Simulation summary

WNi3Cd2 in P4/mmm was studied in r²SCAN, where its lowest zone-centre optic mode frequency (negative when imaginary) equals 73.17 cm-1.
Within PET-OMat-S+D3(BJ) (machine-learned potential), In2Sb2S3Se3 in R3m (+2% biaxial strain in the (0001) plane, other dimensions held) is found to have a lowest zone-centre optic mode frequency (negative when imaginary) of 20.75 cm-1.
Within HSE06+D3, SiSSe in Ima2 is found to have a lowest zone-centre optic mode frequency (negative when imaginary) of 51.42 cm-1.
tetragonal V8Au in I4/mmm, No. 139 was studied in PBEsol, where its lowest zone-centre optic mode frequency (negative when imaginary) equals 117.4 cm-1.
Zr2S3Te in P3m1 (-1% biaxial strain in the (0001) plane) was studied in rVV10, where its lowest zone-centre optic mode frequency (negative when imaginary) equals 26.52 cm-1.
tetragonal NbZn2Ga in P4/mmm, No. 123 was studied in r²SCAN, where its lowest zone-centre optic mode frequency (negative when imaginary) equals 149.6 cm-1.
Within PET-OMat-S (machine-learned potential), rhombohedral Hf2NiSn3 in R-3m, No. 166 is found to have a lowest zone-centre optic mode frequency (negative when imaginary) of -68.17 cm-1.
orthorhombic ordered Zn0.5Cd0.5Se in Pmc2_1, No. 26 was studied in PBEsol, where its lowest zone-centre optic mode frequency (negative when imaginary) equals 35.78 cm-1.
Within HSE06, tetragonal Mg4CuGa in I422, No. 97 is found to have a lowest zone-centre optic mode frequency (negative when imaginary) of 114.3 cm-1.
Within HSE06, Be2Hg4TeSe5 in Cm (-3% biaxial strain in the (001) plane) is found to have a lowest zone-centre optic mode frequency (negative when imaginary) of 28.77 cm-1.
Within PBEsol, AgPO3 in C2/m is found to have a lowest zone-centre optic mode frequency (negative when imaginary) of 51.04 cm-1.
Within PBEsol, rhombohedral V2AlC in R-3m, No. 166 is found to have a lowest zone-centre optic mode frequency (negative when imaginary) of 177.0 cm-1, a phonon-limited basal-plane resistivity at 300 K of 31.13 μΩ·cm, an e-ph resistivity at 300 K (I ∥ c) of 33.59 μΩ·cm, a λe-ph of 0.432 and an average distance an electron travels between collisions at 300 K of 4.039 nm. Measurements on V2AlC (P63/mmc) find a resistivity of 25 μΩ cm (300 K) and a resistivity of 80 μΩ cm (polycrystal, 295 K, four-probe).
Within r²SCAN, NaIn2I3 in Immm (-4.5% biaxial strain in the (010) plane) is found to have a lowest zone-centre optic mode frequency (negative when imaginary) of -25.10 cm-1, an average electronic part of the relative permittivity of 6.000 and a long-wavelength refractive index n∞ averaged over polarisation directions of 2.450.
rhombohedral Mg2Pb3S3Se2 in R-3m, No. 166 (+2% biaxial strain in the (10-10) plane) was studied in HISS, where its lowest zone-centre optic mode frequency (negative when imaginary) equals 24.22 cm-1.
Within PBEsol, monoclinic YAgO2 in P2/m, No. 10 is found to have a lowest zone-centre optic mode frequency (negative when imaginary) of -105.8 cm-1, an average electronic part of the relative permittivity of 5.308 and a long-wavelength refractive index n∞ averaged over polarisation directions of 2.304.
Within HSE06, trigonal CaVZnF6 in P312, No. 149 (+2.4% biaxial strain in the (0001) plane) is found to have a lowest zone-centre optic mode frequency (negative when imaginary) of 120.7 cm-1.
Within PET-OMat-S (machine-learned potential), hexagonal YTiB4 in P6/mmm, No. 191 is found to have a lowest zone-centre optic mode frequency (negative when imaginary) of 218.5 cm-1.
Within HSE06, CoNiCuAl2 in P3m1 (+1.5% shear strain between [0001] and [1-100]) is found to have a lowest zone-centre optic mode frequency (negative when imaginary) of 161.6 cm-1.
Within r²SCAN, cubic ZrNbF6 in Fm-3m, No. 225 (on the lattice of TiNbF6) is found to have a lowest zone-centre optic mode frequency (negative when imaginary) of -98.75 cm-1.
Within GFN1-xTB (tight binding), ramsdellite TiO2 in Pnma, No. 62 (at 10 GPa) is found to have a lowest zone-centre optic mode frequency (negative when imaginary) of 98.63 cm-1.
Within r²SCAN, tetragonal ordered MgMnSi0.75Ge0.25 in I4mm, No. 107 (+1.5% uniaxial strain along [110]) (remark: not the ground state; doubtful: the cells may be in different spin or electronic states, so their differences needn't come from the stated change) is found to have a lowest zone-centre optic mode frequency (negative when imaginary) of 125.2 cm-1.
Within r2SCAN+rVV10, monoclinic Ti2ZnCl4 in C2/m, No. 12 (at 2 GPa) (remark: doubtful: the k-mesh, or the interpolation on it, may be too coarse) is found to have a lowest zone-centre optic mode frequency (negative when imaginary) of 27.00 cm-1.
Within PBEsol, orthorhombic In5As3SO2 in Pmm2, No. 25 (-0.8% uniaxial strain along [100]) is found to have a lowest zone-centre optic mode frequency (negative when imaginary) of -30.53 cm-1.
Within PBEsol, monoclinic K6Zn3O in C2/m, No. 12 is found to have a lowest zone-centre optic mode frequency (negative when imaginary) of 18.67 cm-1.
CuTe2S in Cm was studied in PET-MAD-S 1.6 (machine-learned potential), where its lowest zone-centre optic mode frequency (negative when imaginary) equals 19.81 cm-1.
Within r²SCAN, hexagonal NaAlBiH in P6_3mc, No. 186 is found to have a lowest zone-centre optic mode frequency (negative when imaginary) of 32.09 cm-1.
TaW4 in R-3m (+2% biaxial strain in the (11-20) plane, other dimensions held) was studied in PET-OMAD-S (machine-learned potential), where its lowest zone-centre optic mode frequency (negative when imaginary) equals 141.7 cm-1.
RbCa2Cl5 in Immm (+3.6% shear strain between [010] and [100]) was studied in r²SCAN, where its lowest zone-centre optic mode frequency (negative when imaginary) equals 40.99 cm-1.
Within PBEsol, rhombohedral FrLuSe2 in R-3m, No. 166 (+1.6% biaxial strain in the (10-10) plane) is found to have a lowest zone-centre optic mode frequency (negative when imaginary) of 40.99 cm-1, an average electronic part of the relative permittivity of 6.199 and a long-wavelength refractive index n∞ averaged over polarisation directions of 2.490.
rhombohedral ordered Ga0.6Al0.4P0.4Sb0.6 in R3m, No. 160 was studied in PBEsol, where its lowest zone-centre optic mode frequency (negative when imaginary) equals 34.71 cm-1.
LiCdInSe3 in Cm was studied in r²SCAN, where its lowest zone-centre optic mode frequency (negative when imaginary) equals 46.85 cm-1, its average electronic part of the relative permittivity equals 5.729 and its long-wavelength refractive index n∞ averaged over polarisation directions equals 2.393.
Within PBEsol, monoclinic BAl2N3 in Cc, No. 9 (-1% biaxial strain in the (100) plane) is found to have a lowest zone-centre optic mode frequency (negative when imaginary) of 242.7 cm-1, an average electronic part of the relative permittivity of 4.856 and a long-wavelength refractive index n∞ averaged over polarisation directions of 2.204.